| formula | symmetry | case | functional | volume [Å³/atom] | experiment |
|---|---|---|---|---|---|
| α-Ti | P63/mmc | under biaxial strain of +0.8% in the (0001) plane | MEAM (force field) | 17.8 | unstrained Ti (P63/mmc): volume 17.66 Å³/atom (diffraction) |